Computed values

formula  space group  case  method  remark  result  experiment
AlB2-type magnesium diboride  P6/mmm  Bi_Mg defect, 1 out of 8  PBEsol  -  substitution energy 3.37 eV  -
Bi2Se2Te  Immm  -  HISS+SOC  -  calculated band gap 0.48 eV  Bi2Se2Te (alloy, R-3m): band gap 0.25 eV (ARPES at 10-80 K)
ruthenium dioxide  P42/mnm  -  PBEsol+DMFT  -  largest lasting moment of a d shell in the paramagnet 0.696 μB; largest instantaneous moment of a d shell 1.675 μB  -
GdMg3 (110)  Fm-3m  5.1 Å slab  LDA (VWN)  not the ground state; doubtful: it includes the strain energy of another functional's geometry  surface energy 0.90 J/m²  -
Pt2GeSi (100)  Pmma  9.8 Å slab  PBEsol  -  work function 4.87 eV  -
V3WC4  Fmm2  -  PET-OMat-S (machine-learned potential)  -  transverse speed of sound in a polycrystal 4.655 km/s; elastic Debye temperature 726.6 K  -
RbCdInCl6  P312  (11-20) surface, 10.0 Å film  LDA  -  ionization potential 7.33 eV  -
PtBaS6  P-1  Va_S× defect (next to 1 S), 24-atom supercell  HSE06  -  calculated widest gap near the Fermi level 2.235 eV; calculated gap between filled and empty levels 2.235 eV  -
Ba3Mg4La  P4/mmm  (110) surface, 5.9 Å film  r2SCAN  -  work function 2.65 eV  -
NbLaBa2O6  C2/m  Te_Nb defect, 1 out of 4  PBEsol  doubtful  substitution energy 6.43 eV  -
Sc3Y5P8  R-3m  -  r2SCAN  -  shear modulus (Hill average) 64.76 GPa; Young's modulus (Hill average) 157.6 GPa; elastic constant C11 175.1 GPa; elastic constant C12 46.32 GPa; elastic constant C13 57.37 GPa; elastic constant C33 163.5 GPa  -
Ta2NbW5  P2/m  Hf substituting for Ta (next to 2 Nb, 2 Ta and 4 W), 12.5% Hf  HISS  -  density of states within about 0.4 eV of the Fermi level 0.529 states/eV per atom  -
PdLuAs  P31m  Au_Pd defect, 1 out of 9  r2SCAN+rVV10  -  substitution energy 1.19 eV  -
Au4PtCr3  Cmmm  -  r2SCAN  not the ground state  mean distance from Au to its 12 nearest neighbours 2.880 Å  -
Nb6Ni7  -  (10-11) film, about 8 Å thick, with Zr for the outermost Nb  HSE06  -  density of states within about 0.2 eV of the Fermi level 0.760 states/eV per atom  -
Al2CuPd6 (001)  Fmmm  18.2 Å slab  HSE06  -  density of states within about 0.2 eV of the Fermi level 0.216 states/eV per atom  -